How well do first-principles methods describe Gd3Ni6Al2 (Im-3m)?

Lattice constant a
- lab: 8.974 Å (diffraction)
- calculated, PBE+U: 8.971 Å

Volume
- lab: 16.43 Å³/atom (diffraction)
- calculated, PBE+U: 16.41 Å³/atom
- calculated, DFT-r2SCAN: 16.1 Å³/atom